| Formula | Symmetry | Case | Theory | Remark | Result | experimental value |
|---|---|---|---|---|---|---|
| Ag5In | P-62m | - | r2SCAN | - | bulk resistivity at room temperature 4.5 micro-ohm cm | - |
| ordered InP0.75Sb0.25 | P3m1 | - | r2SCAN | - | theoretical E_g 0.00 eV | - |
| Zr2CoNi | P2_1/m | under 8 GPa | EAM (force field) | doubtful: it relaxed to a cell whose proportions differ from the given one's by over 8% | lowest optical phonon frequency at Γ (imaginary shown as negative) 50.55 cm⁻¹ | - |
| MgSnN2 | I-42d | +2% uniaxial strain along [100] | HSE06 | - | theoretical E_g 2.14 eV | unstrained MgSnN2 (alloy, Fm-3m): band gap = 2.3 eV |
| PtCoSi | F-43m | - | HSE06 | - | density of states N(E) averaged over approximately E_F ± 0.2 eV 0.302 states/eV per atom; Fermi velocity averaged over the Fermi surface 9.434 10⁵ m/s; G_VRH 87.52 GPa; polycrystalline Young's modulus (Hill) 232.3 GPa; elastic stiffness c11 403.3 GPa; elastic stiffness c12 134.7 GPa | - |
| CdZnPbO4 | Imma | - | revM11 | - | theoretical E_g (direct) 6.461 eV | - |
| ZrTiSi | I4/mmm | biaxially strained by +1.2% in the (001) plane | PET-OMat-S (machine-learned potential) | - | lowest optical phonon frequency at Γ (imaginary shown as negative) 131.7 cm⁻¹ | - |
| PtGe | P3m1 | on the lattice of SnGe | r2SCAN | - | average nearest-neighbor distance ⟨d_NN⟩ 2.515 Å; Pt-site bond length averaged over the 4 nearest neighbours 2.648 Å | - |
| ordered Mg0.2Zn0.8Se | I-4m2 | - | r2SCAN | without LO-TO splitting | highest Γ-point phonon frequency 338 cm⁻¹ | - |
| Sr2PdPtP2 | Pc | - | r2SCAN | without LO-TO splitting | highest Γ-point phonon frequency 328 cm⁻¹ | - |
| La2Ir2Cu | Immm | - | HSE06 | - | theoretical E_g 0.00 eV | - |
| ordered Mg0.5Cd0.5O | Pmmn | - | optB88-vdW | without LO-TO splitting | highest Γ-point phonon frequency 507 cm⁻¹ | - |
| FrCsPb2F6 | Fm-3m | - | r2SCAN | - | ε_∞ (isotropic average) 2.891; long-wavelength index of refraction (isotropic average) 1.700; birefringence (n_e − n_o) 0.000 | - |
| Ag4In | C2/m | - | TM | - | density of states N(E) averaged over approximately E_F ± 0.2 eV 0.287 states/eV per atom | - |
| LaScNi2Ga2 | P-3m1 | - | SCAN | - | theoretical E_g 0.00 eV | - |
| Pb2CdSnTe4 | P4mm | biaxially strained by -2.4% in the (110) plane | PET-OMAD-S (machine-learned potential) | - | elastic strain energy 14.85 meV per atom; average of the two in-plane principal stresses (tension taken as positive) -3.397 GPa | - |
| ZrTa2 | Fd-3m | - | PBEsol | - | density of states N(E) averaged over approximately E_F ± 0.2 eV 1.951 states/eV per atom; orientationally averaged unscreened plasma frequency 4.393 eV; direction-averaged ρλ 6.970 10⁻¹⁶ Ω m² | - |
| MgCrBr6 | R-3 | - | PBEsol | - | E_form -0.99 eV atom⁻¹ | - |
| CsCdP | P-6m2 | - | r2SCAN | - | E_form -0.45 eV atom⁻¹ | - |
| Mg2Si2PSb3 | C2 | - | OFR2 | - | electron effective mass 0.29 m₀ | - |
| B2 NiAl | Pm-3m | -2% uniaxial strain along [110] | HSE06 | without LO-TO splitting | highest Γ-point phonon frequency 307 cm⁻¹ | - |
| CsIrS2 | R3m | - | r2SCAN | - | E_form -0.81 eV atom⁻¹ | - |
| Sb2SO6 | C2/c | -0.75% biaxial strain in the (010) plane | PBEsol | - | volume 13.3 A^3/atom | - |
| HfPdAgAl | F-43m | - | PBEsol | - | volume 16.6 A^3/atom | - |